hafnium triselenide (HfSe3) (P2_1/m, #11) by DFT (LDA) -> theoretical energy gap 0.23 eV [experimental value: optical gap 1.02 eV (ZrSe3 type, diffuse reflectance spectroscopy)]
BiFS (P3m1, #156) by rev-vdW-DF2 -> theoretical energy gap 1.43 eV
As3Ga4InP2 (Imm2, #44), with the lattice vectors of InGa4P2Sb3 by DFT-HSE06 -> theoretical energy gap 0.35 eV
CaPdO3 (P63/mmc), at 12 GPa by DFT-HSE06 -> theoretical energy gap 2.99 eV
BrLaO2Sn (I4mm, #107) by RS-DDH -> theoretical energy gap 3.60 eV
ScSiS3 (R-3) by CAM-B3LYP -> theoretical energy gap 4.98 eV
Nb6InGa (Pm-3) by DFT-HSE06 -> theoretical energy gap 0.00 eV
AlGaO2Sc6 (Fmmm, #69), -0.5% axial strain in the [010] direction by DFT-HSE06 -> theoretical energy gap 0.00 eV
PbSiCSn (Pmm2) by MN15-L -> theoretical energy gap 0.00 eV
BaSr3O4 (Pm-3m) by DFT-r2SCAN -> theoretical energy gap 2.93 eV
Cu3GaZr2 (Fmmm, #69) by DFT-r2SCAN -> theoretical energy gap 0.00 eV
La2Cu2O5 (P42/m) by PBEsol+DMFT -> theoretical energy gap 1.83 eV
NiPtTiZn (I-4m2, #119) by LAK -> theoretical energy gap 0.00 eV
Ga2NiTa (P4/mmm, #123) by DFT-HSE06 -> theoretical energy gap 0.00 eV
MoPt2Se5Te (Cm), -0.75% uniaxial strain along [010] by PBE0 (remark: doubtful) -> theoretical energy gap 1.02 eV
C7H4BrNS (P2_1, #4), P = 3 GPa by HSE06+D3 -> theoretical energy gap 3.10 eV
CaHfPb2O6 (P4mm) by DFT-HSE06 -> theoretical energy gap 2.25 eV
Li2MoS4 (Fd-3m, #227) by DFT-HSE06 -> theoretical energy gap 1.62 eV
Bi2KNbO6 (C2/m, #12) by DFT-HSE06 -> theoretical energy gap 4.08 eV
chlorine (Cl) (Pbca, #61), P = 6 GPa by optB86b-vdW -> theoretical energy gap 1.92 eV
indium nitride (InN) (F-43m, #216), P = 10 GPa by B3LYP -> theoretical energy gap 1.06 eV [experimental value: InN (zincblende, F-43m) at ambient pressure: band gap 0.61 eV (direct)]
copper niobium sulfide (Cu3NbS4) (I-42m, #121) by M05-2X -> theoretical energy gap 4.02 eV
C16H4F10N4 (P-1, #2), P = 2 GPa by DSH -> theoretical energy gap 4.73 eV
CuAgGa2Se4 (P1) by PBEsol+D3(BJ) -> theoretical energy gap 0.00 eV
Ga4Pd (Ccce, #68) by DFT-r2SCAN (remark: doubtful) -> theoretical energy gap 0.00 eV
Ag2GeMgTe4 (Ama2, #40) by evGW0@r2SCAN -> theoretical energy gap 0.67 eV
Co2FeHf3 (P4/mmm, #123) by DFT-PBEsol -> theoretical energy gap 0.00 eV
AsGeTe2Zr2 (P-4m2, #115) by M06-SX -> theoretical energy gap 0.00 eV
Ag2Pt6Zn (Fmmm, #69), +3.6% biaxial strain in (001), no Poisson relaxation by DFT-HSE06 -> theoretical energy gap 0.00 eV
hexagonal cadmium sulfide, initial structure: wurtzite by DFT (LDA) -> theoretical energy gap 1.23 eV [experimental value: band gap 2.4 eV (295 K)]
powellite (calcium molybdate) by HISS -> theoretical energy gap 5.37 eV [experimental value: band gap 4.76 eV (single crystal, optical absorption edge)]
Se7Y2Zr2 (C2/m, #12) by DFT (LDA) -> theoretical energy gap 1.14 eV